DFT results

| Compound | Symmetry | System | lab value | Theory | Remark | Volume [Å³ per atom] |
|---|---|---|---|---|---|---|
| trigonal TiZrPtS₆ | P3m1 | - | - | rVV10 | - | 20.7 |
| rhombohedral YNiGa₂ | R3̄m | - | YNiGa2 (Cmcm): volume 17.18 Å³/atom (diffraction) | DFT-HSE06 | - | 18.1 |
| rhombohedral FrPtF₆ | R3̄m | - | - | PET-MAD-S 1.6 (machine-learned potential) | doubtful: it relaxed to a cell whose proportions differ from the given one's by over 8% | 18.5 |
| tetragonal sodium bismuth fluoride | P4/mmm | - | - | DFT-HSE06 | - | 14.4 |
| monoclinic Sr₂LuBiO₆ | C2/m | - | - | DFT-PBEsol | - | 14.4 |
| tetragonal Mn₂FeCoAl₈ | I4/mmm | - | - | SOGGA | - | 12.7 |
| GaAl4P2As3 | I-4m2 | -1.5% uniaxial strain along [110] | - | LAK | - | 22.3 |
| ScRhPtZn | F-43m | - | - | DFT-PBEsol | - | 14.9 |
| tetragonal BaLaMg₂ | P4/mmm | - | - | MS0 | - | 35.2 |
| tetragonal TaCo₂Cu | P4/mmm | - | - | DFT-PBEsol | - | 11.9 |
| rhombohedral ordered In₀.₅Al₀.₅P₀.₇₅Sb₀.₂₅ | R3m | -1% biaxial strain in the (11-20) plane | - | r2SCAN+SOC | - | 24.9 |
| monoclinic Sc₄GaPS₂ | P2/m | - | - | DFT-r2SCAN | - | 18.8 |
| hexagonal HfMoB₄ | P6/mmm | - | - | DFT (LDA) | - | 8.9 |
| triclinic Hf₂Nb₃V₃S₁₂ | P1 | - | - | DFT-PBEsol | - | 19.4 |
| tetragonal Pb₂LaNbO₆ | I4/m | - | - | DFT-r2SCAN | - | 15.4 |
| orthorhombic YSc₄InN₆ | Pmmm | - | - | DFT-r2SCAN | - | 12.2 |
| orthorhombic CuAl | Cmme | - | CuAl (C2/m): volume 14.03 Å³/atom (diffraction) | r2SCAN+SOC | - | 13.2 |
| rhombohedral LuGaCO | R3̄m | - | - | DFT-PBEsol | - | 12.9 |
| trigonal In₂GaAsSb₂ | P3m1 | +1.5% biaxial strain in the (0001) plane | - | rev-vdW-DF2 | doubtful: the cell isn't fully relaxed | 32.8 |
| HfGe2 | Fddd | - | HfGe2 (Cmcm): volume 18.03 Å³/atom (diffraction) | PET-OMat-S (machine-learned potential) | - | 17.9 |
| Sn2Pb3Si3 | Cmm2 | +1% biaxial strain in the (001) plane | - | PET-MAD-S 1.6 (machine-learned potential) | - | 31.3 |
| orthorhombic ordered Ge₀.₂₅Sn₀.₇₅Te₀.₇₅Se₀.₂₅ | Amm2 | - | - | MS-PBEl | - | 30.1 |
| rhombohedral SnPt₂Se₆ | R3̄ | - | - | rVV10 | doubtful: it relaxed to a cell whose proportions differ from the given one's by over 8% | 23.5 |
| tetragonal ZrAgGa₂ | P4/mmm | - | - | DFT-PBEsol | - | 17.1 |